Simulation summary

At the HSE06+D3(BJ) level, LuInS3 (Cmc21) (with the lattice vectors of ScInS3) shows a calculated smallest direct gap of 2.963 eV and a median energy of the optical transitions of 6.894 eV.
At the HSE06 level, Ag2CdZn3Ga2S8 (P1) (at 8 GPa) shows a calculated smallest direct gap of 3.017 eV.
At the revM11 level, SrYAuS3 (C2/m) shows a calculated smallest direct gap of 5.825 eV.
According to HSE06, CsAlS2 (C2/c) (-2.25% strain applied along the [010] axis) has a calculated smallest direct gap of 4.562 eV, an energy relative to the unstrained cell of 0.958 meV/atom and a uniaxial stress, positive in tension of -0.407 GPa.
According to r2SCAN+rVV10, Hf2SnSe6 (P-31m) has a calculated smallest direct gap of 0.593 eV.
At the HSE12s level, Ba3As2O8 (R-3m) (on the lattice of Ba3Nb2O8) shows a calculated smallest direct gap of 6.333 eV.
At the MGGAC level, Ga5AlN6 (Pmm2) shows a calculated smallest direct gap of 2.773 eV.
At the HSE06+D3 level, C2I4O2Pt2 (C2/c) (at 6 GPa) shows a calculated smallest direct gap of 2.240 eV.
According to optB88-vdW, In3Ga4P6As (Cm) ((100) biaxial strain, ε = -0.75%) has a calculated smallest direct gap of 0.983 eV.
According to HSE06, BaZrO3 (BZO) (I4/mcm) (+2.25% shear deformation between [110] and [001]) has a calculated smallest direct gap of 4.675 eV, an energy relative to the unstrained cell of 2.102 meV/atom and a shear stress of 2.042 GPa. In experiments on unstrained BaZrO3 (cubic perovskite, Pm-3m), the smallest direct gap is 5.3 eV (Gamma-Gamma).
According to LDA, Mg2Hg2SSe3 (R3m) (+1.5% strain along [1-100], no Poisson relaxation) (remark: doubtful: the gap is so narrow that the bands may be crossed or inverted) has a calculated smallest direct gap of 0.055 eV.
At the DD-r2SCANH level, MgCu2SiSSe3 (Cm) ((001) biaxial strain, ε = +1.6%) shows a calculated smallest direct gap of 2.401 eV.
According to evGW0@r2SCAN, Ag7Zr6F31 (R-3) (-0.5% strain applied along the [11-20] axis) has a calculated smallest direct gap of 6.298 eV.
According to GW (G0W0 from PBE), AlGa3O6 (R3) ((0001) biaxial strain, ε = +3%) has a calculated smallest direct gap of 4.710 eV. When Al0.5Ga1.5O3 (alloy, monoclinic beta, C2/m) is measured, the band gap is 5.15 eV (film, XPS energy loss onset).
At the HSE06 level, CuPS3 (P42/mnm) shows a calculated smallest direct gap of 2.557 eV and a hole mass (harmonic mean over directions) of 1.207 m_e. In the lab, it shows a band gap of 2.2 eV (298 K, UV-vis diffuse reflectance).
At the r2SCAN+rVV10+SOC level, GeH3F2NOS (P-1) (at 0.5 GPa) shows a calculated smallest direct gap of 5.817 eV.